DFT results

* Mg2ZrSnO6 (magnesium zirconium tin oxide) (P4/mmm): DFT (PBE) Hill-averaged shear modulus GH 68.36 GPa, VRH-averaged elastic modulus E 179.0 GPa, c11 244.8 GPa, c12 149.1 GPa, c13 79.02 GPa
* BaAg2TiSe4 (barium silver titanium selenide) (I222): PET-MAD-S 1.6 (machine-learned potential) Hill-averaged shear modulus GH 13.07 GPa, VRH-averaged elastic modulus E 34.99 GPa
* VMo3N2 (vanadium molybdenum nitride) (C2/m): PET-OMat-S (machine-learned potential) Hill-averaged shear modulus GH 122.1 GPa, VRH-averaged elastic modulus E 318.8 GPa, Poisson's ratio (Hill) 0.305, aggregate compressional wave velocity VP 7.139 km s⁻¹, isotropic aggregate VS 3.780 km s⁻¹, Debye temperature from elastic constants 551.3 K
* wurtzite GaP (P63mc): DFT (PBE) Hill-averaged shear modulus GH 50.77 GPa, VRH-averaged elastic modulus E 124.7 GPa, total energy per atom referenced to the zinc-blende (B3) structure 9.14 meV atom⁻¹, Poisson's ratio (Hill) 0.228, Vickers hardness (empirical model) 7.667 GPa [observed: GaP (F-43m): shear modulus 56.5 GPa, Young's modulus 140 GPa, Knoop hardness 9.45 GPa (25 g load, varies by ±1550 MPa with indenter orientation); GaP (zincblende, F-43m): Poisson's ratio 0.307]
* Ca2TiVO6 (calcium titanium vanadium oxide) (P4/mmm): PET-OMat-S (machine-learned potential) Hill-averaged shear modulus GH 61.67 GPa, VRH-averaged elastic modulus E 165.5 GPa, c11 287.8 GPa, c12 114.8 GPa, c13 118.5 GPa, c33 286.8 GPa
* intermetallic AgCuNiSn (Pmm2): PET-OMat-S (machine-learned potential) (remark: doubtful: it relaxed to a cell whose proportions differ from the given one's by over 8%) Hill-averaged shear modulus GH 21.62 GPa, VRH-averaged elastic modulus E 60.74 GPa, Poisson's ratio (Hill) 0.405, aggregate compressional wave velocity VP 3.803 km s⁻¹, isotropic aggregate VS 1.522 km s⁻¹, Debye temperature from elastic constants 205.8 K
* GeSn5N8 (R-3m): PET-OMat-S (machine-learned potential) Hill-averaged shear modulus GH 99.46 GPa, VRH-averaged elastic modulus E 247.4 GPa, c11 317.9 GPa, c12 99.56 GPa, c13 61.88 GPa, c33 366.1 GPa
* Sn (I4/mmm): DFT (PBEsol) (remark: doubtful) Hill-averaged shear modulus GH 17.59 GPa, VRH-averaged elastic modulus E 45.75 GPa, c11 56.66 GPa, c12 28.28 GPa, c13 25.76 GPa, c33 72.87 GPa [observed: Sn (tetragonal, I41/amd): shear modulus 18.4 GPa; Sn (β, I41/amd): Young's modulus 50 GPa (298 K)]
* Ga2AsSb (P3m1): PET-OMat-S+D3(BJ) (machine-learned potential) Hill-averaged shear modulus GH 30.20 GPa, VRH-averaged elastic modulus E 76.98 GPa, c11 101.0 GPa, c12 41.86 GPa, c13 25.40 GPa, c33 125.2 GPa
* CuPt-ordered InGaSb2 (R3m): PET-OMAD-S (machine-learned potential) Hill-averaged shear modulus GH 22.93 GPa, VRH-averaged elastic modulus E 58.54 GPa, total-energy difference E − E_P3m1 -3.93 meV atom⁻¹, Poisson's ratio (Hill) 0.277, Vickers hardness (empirical model) 3.462 GPa, aggregate compressional wave velocity VP 3.633 km s⁻¹
* SrTiB4C4 (P4/m): PET-OMAD-S (machine-learned potential) Hill-averaged shear modulus GH 99.67 GPa, VRH-averaged elastic modulus E 249.2 GPa, c11 503.6 GPa, c12 210.2 GPa, c13 39.78 GPa, c33 178.3 GPa
* CdCu3O4 (cadmium copper oxide) (Pm): PET-OMat-S (machine-learned potential) Hill-averaged shear modulus GH 18.72 GPa, VRH-averaged elastic modulus E 52.73 GPa, Poisson's ratio (Hill) 0.408, aggregate compressional wave velocity VP 4.457 km s⁻¹, isotropic aggregate VS 1.754 km s⁻¹, Debye temperature from elastic constants 254.8 K
* CaB6 (calcium boride) (Pm-3m): DFT-LDA Hill-averaged shear modulus GH 87.22 GPa, VRH-averaged elastic modulus E 220.5 GPa, c11 454.6 GPa, c12 6.10 GPa, c44 40.60 GPa, Poisson's ratio (Hill) 0.264 [observed: Young's modulus 451 GPa (CaB6 type)]
* intermetallic ZnZr2NiIn (Cmmm): PET-OMat-S (machine-learned potential) Hill-averaged shear modulus GH 54.02 GPa, VRH-averaged elastic modulus E 138.7 GPa, Poisson's ratio (Hill) 0.284, aggregate compressional wave velocity VP 4.854 km s⁻¹, isotropic aggregate VS 2.667 km s⁻¹, Debye temperature from elastic constants 335.1 K
* InSb-I: DFT (PBEsol) Hill-averaged shear modulus GH 20.95 GPa, VRH-averaged elastic modulus E 54.18 GPa, c11 62.11 GPa, c12 34.29 GPa, c44 27.58 GPa, Poisson's ratio (Hill) 0.293 [observed: shear modulus 24.2 GPa (zincblende, isotropic polycrystal average), Young's modulus 61.9 GPa (zincblende, isotropic polycrystal average), C11 67 GPa (single crystal, 298 K), C12 36.7 GPa (ZnS type, single crystal, adiabatic), C44 30.2 GPa (cubic, single crystal, 298 K), Poisson's ratio 0.298 (isotropic average of measured elastic constants)]
* TaWC (tantalum tungsten carbide) (C2/m): MACE-MPA-0 (machine-learned potential) Hill-averaged shear modulus GH 115.7 GPa, VRH-averaged elastic modulus E 307.9 GPa